Calculated properties

## Al₂ZrZn₃Ir₆ in Immm, +1.5% biaxial strain in the (100) plane, other dimensions held
OFR2 results
density of states within about 0.4 eV of the Fermi energy: 0.249 states/eV per atom

## HfV2Mn3 in P4/mmm
PBEsol results
density of states within about 0.4 eV of the Fermi energy: 0.668 states/eV per atom
spin polarisation of the electronic states near the Fermi level: -14.82 %
highest phonon frequency at q = 0 for the cell used in the calculation: 358.2 cm^-1
highest spin magnetic moment among all atomic sites: 0.442 μ_B

## Ni2CuSn in P4/mmm
PBEsol+SOC results
density of states within about 0.4 eV of the Fermi energy: 0.515 states/eV per atom

## hexagonal magnesium diboride
PBEsol results
density of states within about 0.4 eV of the Fermi energy: 0.227 states/eV per atom
unscreened plasma energy averaged over polarisation directions: 7.127 eV
intraband plasma energy for polarisation parallel to the basal plane: 7.271 eV
unscreened plasma frequency along c: 6.827 eV
(ρλ)_avg over directions: 8.937 10⁻¹⁶ Ω m²
basal-plane resistivity scaling figure of merit (ρ0λ): 8.293 10⁻¹⁶ Ω m²
expt.: plasma energy 6.3 eV (in the basal plane, 295 K, ellipsometry and reflectivity), plasma energy 6.3 eV (roughly, along c, from the spectral weight below 1.7 eV, at room temperature, by ellipsometry and reflectivity, on a single crystal)

## Zr2Ta2SiGe in Cmcm
HSE12s results
density of states within about 0.4 eV of the Fermi energy: 0.400 states/eV per atom
highest phonon frequency at q = 0 for the cell used in the calculation: 354.6 cm^-1

## Ti₂CN in P3m1
PBEsol results
density of states within about 0.4 eV of the Fermi energy: 0.302 states/eV per atom

## Ga₂InFe₆Ti₃ in Immm
PBEsol results
density of states within about 0.4 eV of the Fermi energy: 0.913 states/eV per atom
spin polarisation of the electronic states near the Fermi level: -53.41 %
isotropic shear modulus μ (Hill approximation): 104.1 GPa
VRH-averaged elastic modulus E: 266.3 GPa
highest phonon frequency at q = 0 for the cell used in the calculation: 295.4 cm^-1
highest spin magnetic moment among all atomic sites: 0.736 μ_B

## Pd₅NiHf₃Mg₃ in Cmm2, at 8 GPa
vdW-DF3-opt2 results
density of states within about 0.4 eV of the Fermi energy: 0.610 states/eV per atom

## In₄Au₄Sc₂YLa in C2/m
PBEsol results
density of states within about 0.4 eV of the Fermi energy: 0.658 states/eV per atom
isotropic shear modulus μ (Hill approximation): 31.04 GPa
VRH-averaged elastic modulus E: 82.80 GPa
VRH Poisson's ratio: 0.334
longitudinal wave speed cL in a polycrystal: 3.539 km/s
speed of sound (shear waves, polycrystal): 1.768 km/s

## IrRhPt10 in C2/m, +4.5% biaxial strain in the (001) plane
LDA results
density of states within about 0.4 eV of the Fermi energy: 1.572 states/eV per atom

## Ni₃CoNb₂Si₄ in C222
PBEsol+SOC results
density of states within about 0.4 eV of the Fermi energy: 0.590 states/eV per atom
highest spin magnetic moment among all atomic sites: 0.446 μ_B
largest magnitude of the atomic orbital moment μL: 0.023 μ_B

## AlPd₂Pt in Fmmm
r2SCAN+SOC results
density of states within about 0.4 eV of the Fermi energy: 0.531 states/eV per atom

## NbTeS in P2/m
r2SCAN+D3(BJ) results
density of states within about 0.4 eV of the Fermi energy: 0.514 states/eV per atom
highest phonon frequency at q = 0 for the cell used in the calculation: 345.4 cm^-1
mixing energy relative to NbTe₂ and NbS₂ in the P-3m1 structure: -5.924 meV/atom

## Nb₃Ta₃C₄ in Amm2
r2SCAN results
density of states within about 0.4 eV of the Fermi energy: 0.409 states/eV per atom
highest phonon frequency at q = 0 for the cell used in the calculation: 558.4 cm^-1
mixing energy relative to Nb₃C₂ and Ta₃C₂ in the P4/mbm structure: 0.723 meV/atom

## GaAlTa₈Ge₂ in P422, +2.4% biaxial strain in the (001) plane, other dimensions held
AM05 results
density of states within about 0.4 eV of the Fermi energy: 0.633 states/eV per atom

## Co₂LaSi₂ in Fmmm
LDA results
density of states within about 0.4 eV of the Fermi energy: 0.799 states/eV per atom

## Al₄NiY₃ in Im-3m
BEEF-vdW results
density of states within about 0.4 eV of the Fermi energy: 0.792 states/eV per atom
isotropic shear modulus μ (Hill approximation): 24.38 GPa
VRH-averaged elastic modulus E: 65.30 GPa
highest phonon frequency at q = 0 for the cell used in the calculation: 305.1 cm^-1
VRH Poisson's ratio: 0.339

## Zr4TiGa in P4/mmm
PBEsol results
density of states within about 0.4 eV of the Fermi energy: 1.185 states/eV per atom

## Al₉Nb₂W in Fmmm
r2SCAN+SOC results
density of states within about 0.4 eV of the Fermi energy: 0.312 states/eV per atom

## In₂AuPd in Immm
r2SCAN results
density of states within about 0.4 eV of the Fermi energy: 0.251 states/eV per atom
highest phonon frequency at q = 0 for the cell used in the calculation: 145.4 cm^-1

## Bi4PdRh in P2/m
WC results
density of states within about 0.4 eV of the Fermi energy: 0.325 states/eV per atom

## Zr2Se3Te in P-6m2, on the lattice of Nb2Se3Te
rMS-RPBEl results
density of states within about 0.4 eV of the Fermi energy: 0.520 states/eV per atom

## MoTa₈W₃ in Immm, at 4 GPa
r2SCAN results
density of states within about 0.4 eV of the Fermi energy: 0.902 states/eV per atom

## Y₆P₃TeSe₂ in C2/m, on the lattice of Sc6P3TeSe2
r2SCAN results
density of states within about 0.4 eV of the Fermi energy: 0.286 states/eV per atom

## Ga₄Ta₃ in Immm
PBEsol results
density of states within about 0.4 eV of the Fermi energy: 0.469 states/eV per atom
highest phonon frequency at q = 0 for the cell used in the calculation: 276.7 cm^-1

## CuPd in R-3m
vdW-DF-cx results
density of states within about 0.4 eV of the Fermi energy: 1.110 states/eV per atom

## Al₃PdSr in Fmm2
HSE06 results
density of states within about 0.4 eV of the Fermi energy: 0.371 states/eV per atom

## TiAl2 in P63/mmc
PBEsol results
remark: doubtful: the average over energy may be far from the value at the Fermi level itself, and can even change the other way
density of states within about 0.4 eV of the Fermi energy: 0.505 states/eV per atom

## Ag4CuAu3As4 in I-42m
HSE06 results
density of states within about 0.4 eV of the Fermi energy: 0.294 states/eV per atom

## AlCoIrSc in I-4m2
LDA results
density of states within about 0.4 eV of the Fermi energy: 0.319 states/eV per atom

## AlZnPd₂ in Fm-3m
HISS results
density of states within about 0.4 eV of the Fermi energy: 0.299 states/eV per atom
highest phonon frequency at q = 0 for the cell used in the calculation: 288.9 cm^-1

## CuAuAg4 in C2/m
r2SCAN results
density of states within about 0.4 eV of the Fermi energy: 0.251 states/eV per atom
highest phonon frequency at q = 0 for the cell used in the calculation: 180.1 cm^-1